DFT results

Q: What does r2SCAN+D4 give for CaMg2As2 (P-3m1)?
A: The calculated band gap is 1.66 eV.

Q: What does optB88-vdW give for 4H-germanium (P63/mmc, no. 194)?
A: The calculated band gap is 0.00 eV.

Task: estimate the r²SCAN result for W2Mo2Ru3Rh (Pm) (-3.6% uniaxial strain along [100]).
Answer: calculated band gap 0.00 eV

Task: estimate the HSE06@PBE result for a nanosheet of In2SeTe.
Answer: calculated band gap 1.78 eV

In the lab, CdMnTe2 (alloy, F-43m) shows a band gap of 2.2 eV (293 K, optical absorption edge).
Task: estimate the HSEsol result for CdMnTe2 (Cm) (remark: doubtful: the step to a band edge, which was taken from another method's bands, may not hold here).
Answer: calculated band gap 2.12 eV

Task: estimate the GGA-PBEsol result for Al2InP3 (P3m1, no. 156).
Answer: calculated band gap 1.17 eV

Q: What does MS2 give for LaFeO3 (Pm-3m) (on the lattice of SrFeO3)?
A: The calculated band gap is 0.00 eV.

Q: What does HSE06@PBE give for Br3CsI3RbZr (C2, no. 5)?
A: The calculated band gap is 3.09 eV.

Task: estimate the HSEsol result for Li3SbO4 (I4/mmm) (+2.4% biaxial strain in the (001) plane).
Answer: calculated band gap 3.39 eV

Task: estimate the HSE06@PBE result for CdMgO4Zn2 (Amm2, no. 38) (under uniaxial strain of -0.75% in the [010] direction).
Answer: calculated band gap 2.24 eV

Task: estimate the GGA-PBE result for Ag2Cu7In2Ni (Pmm2, no. 25) (at the lattice parameters of Pt2NiAg2Cu7).
Answer: calculated band gap 0.00 eV

Task: estimate the PBE0 result for PtS4Sn (P3m1, no. 156) ((0001) plane strained biaxially by -0.8%).
Answer: calculated band gap 2.15 eV